Simulation summary

| compound | space group | system | theory | remark | result | measured |
|---|---|---|---|---|---|---|
| GeSi13 | R3 | - | DFT-HSE06 | - | calculated largest energy gap near the Fermi level 1.124 eV; calculated gap between the highest occupied and lowest unoccupied levels 1.124 eV | - |
| Ga2Al5N7 (gallium aluminum nitride) | C2/m | O incorporated on the N sublattice (ON) (next to 5 Al and 1 Ga), doped with 3.57% oxygen | mBJ | - | calculated largest energy gap near the Fermi level 4.167 eV; calculated gap between the highest occupied and lowest unoccupied levels 0.000 eV | - |
| Ga4TeSe3 | Pmn21 | S incorporated on the Te sublattice (STe), sublattice concentration 1/4 | DD-r2SCANH | - | calculated largest energy gap near the Fermi level 1.947 eV; calculated gap between the highest occupied and lowest unoccupied levels 1.947 eV | - |
| Sr2MnS2F2 | P-4m2 | neutral Mn-on-Sr antisite, 28-atom cell | DFT-r2SCAN | - | calculated largest energy gap near the Fermi level 2.471 eV; calculated gap between the highest occupied and lowest unoccupied levels 2.471 eV | - |
| Na2LaTlI6 (sodium lanthanum thallium iodide) | R3 | neutral Na vacancy (VNa) (site 2 of 2), supercell size: 30 atoms | B1WC | - | calculated largest energy gap near the Fermi level 3.059 eV; cell spin magnetic moment 0.999 Bohr magnetons; highest spin moment of any atom 0.197 Bohr magnetons | - |
| orthorhombic beryllium silicon nitride | Pna21 | Rh incorporated on the Si sublattice (RhSi), sublattice concentration 1/8 | DFT-HSE06 | - | calculated largest energy gap near the Fermi level 2.609 eV; calculated gap between the highest occupied and lowest unoccupied levels 1.783 eV; cell spin magnetic moment 1 Bohr magnetons; highest spin moment of any atom 0.448 Bohr magnetons | - |
| Sn6GeO8 | P63mc | - | DFT-HSE06 | - | calculated largest energy gap near the Fermi level 2.623 eV; calculated gap between the highest occupied and lowest unoccupied levels 2.623 eV | - |
| wurtzite-derived Zn2PN3 | - | Ni incorporated on the P sublattice (NiP), doped with 25% nickel | DD-PBE0 | - | calculated largest energy gap near the Fermi level 2.035 eV; calculated gap between the highest occupied and lowest unoccupied levels 1.141 eV; cell spin magnetic moment 1 Bohr magnetons; highest spin moment of any atom 0.727 Bohr magnetons | undoped Zn2PN3 (Cmc21): band gap = 3.8 eV (powder, 295 K, diffuse reflectance) |
| IrSbTe | P213 | Pb incorporated on the Sb sublattice (PbSb), sublattice concentration 1/8 | DFT-PBEsol | - | calculated largest energy gap near the Fermi level 0.450 eV; calculated gap between the highest occupied and lowest unoccupied levels 0.000 eV | - |
| Bi3InSe6 (bismuth indium selenide) | Cmc21 | Cd incorporated on the In sublattice (CdIn), sublattice concentration 1/4 | DFT (LDA) | - | calculated largest energy gap near the Fermi level 0.601 eV; calculated gap between the highest occupied and lowest unoccupied levels 0.000 eV | Bi1.5In0.5Se3 (alloy, R-3m): band gap = 0.6 eV (film, optical) |
| HfSn2S2Se4 | - | As incorporated on the S sublattice (AsS) in a sheet, sublattice concentration 1/6 | DFT-HSE06 | - | calculated largest energy gap near the Fermi level 0.971 eV; calculated gap between the highest occupied and lowest unoccupied levels 0.000 eV | - |
| Bi4STe5 | P1 | Se incorporated on the Te sublattice (SeTe) (site 5 of 5), sublattice concentration 1/15 | RS-DDH | - | calculated largest energy gap near the Fermi level 0.748 eV; calculated gap between the highest occupied and lowest unoccupied levels 0.748 eV | - |
| ilmenite CoMnO3 | - | neutral Li interstitial (Li_i), supercell size: 40 atoms | DFT-HSE06 | - | calculated largest energy gap near the Fermi level 1.699 eV; calculated gap between the highest occupied and lowest unoccupied levels 0.257 eV; cell spin magnetic moment 1 Bohr magnetons; highest spin moment of any atom 2.870 Bohr magnetons | - |
| Pb7Se2Te5 | P-1 | neutral Te vacancy (VTe) (site 1 of 3), supercell size: 28 atoms | DFT-r2SCAN | - | calculated largest energy gap near the Fermi level 0.519 eV; calculated gap between the highest occupied and lowest unoccupied levels 0.519 eV | - |
| Hf2Zr3S7Se3 | - | two-dimensional structure | TASK | - | calculated largest energy gap near the Fermi level 1.637 eV; calculated gap between the highest occupied and lowest unoccupied levels 1.637 eV | - |
| post-perovskite magnesium metagermanate | - | Zn incorporated on the Mg sublattice (ZnMg), sublattice concentration 1/6 | DFT-PBEsol | - | calculated largest energy gap near the Fermi level 2.545 eV; calculated gap between the highest occupied and lowest unoccupied levels 2.545 eV | undoped MgGeO3 (Pbca): optical gap = 5.68 eV (polycrystal, 295 K, diffuse reflectance) |
| Y3CuGeS7 | P63 | As substituting for S (site 3 of 3), 1 in 14 | DFT-PBEsol | - | calculated largest energy gap near the Fermi level 1.218 eV; calculated gap between the highest occupied and lowest unoccupied levels 0.000 eV | undoped Y3CuGeS7 (hexagonal, P63): band gap = 2.12 eV (approximate value) |
| BaPdTe (barium palladium telluride) | P-6m2 | neutral Te vacancy (VTe) (site 2 of 2), supercell size: 36 atoms | HISS | - | calculated largest energy gap near the Fermi level 0.308 eV; calculated gap between the highest occupied and lowest unoccupied levels 0.308 eV | - |
| MgCu2P2O8 | P1 | - | BEEF-vdW | - | calculated largest energy gap near the Fermi level 3.102 eV; calculated gap between the highest occupied and lowest unoccupied levels 0.429 eV | - |
| akimotoite (magnesium metasilicate) | R-3 | - | DFT-HSE06 | - | calculated largest energy gap near the Fermi level 8.185 eV; calculated gap between the highest occupied and lowest unoccupied levels 8.185 eV | MgSiO3 (enstatite, Pbca): band gap = 8.8 eV (300 K, normal-incidence specular reflectance) |
| Na3ScF6 | P21/c | Se substituting for F (site 1 of 3), 1 in 24 | PBE0-1/3 | doubtful | calculated largest energy gap near the Fermi level 3.537 eV | - |
| Y2I3 (yttrium iodide) | C2/m | Ti incorporated on the Y sublattice (TiY) (9-fold site), sublattice concentration 1/12 | HSE06+D3(BJ) | - | calculated largest energy gap near the Fermi level 0.884 eV; calculated gap between the highest occupied and lowest unoccupied levels 0.884 eV; cell spin magnetic moment 1 Bohr magnetons; highest spin moment of any atom 1.678 Bohr magnetons | - |
| wurtzite-stannite Cu2HgGeS4 | Pmn21 | Sn substituting for Ge, 1 in 4 | DFT-HSE06 | - | calculated largest energy gap near the Fermi level 1.129 eV; calculated gap between the highest occupied and lowest unoccupied levels 1.129 eV | undoped Cu2HgGeS4 (high-temperature orthorhombic, Pmn21): band gap = 1.6 eV |
| Ba6ZrS8 (barium zirconium sulfide) | Fm-3m | As incorporated on the S sublattice (AsS) (5-fold site), sublattice concentration 1/16 | SCAN0 | - | calculated largest energy gap near the Fermi level 1.990 eV; calculated gap between the highest occupied and lowest unoccupied levels 0.000 eV; cell spin magnetic moment 1 Bohr magnetons; highest spin moment of any atom 0.378 Bohr magnetons | - |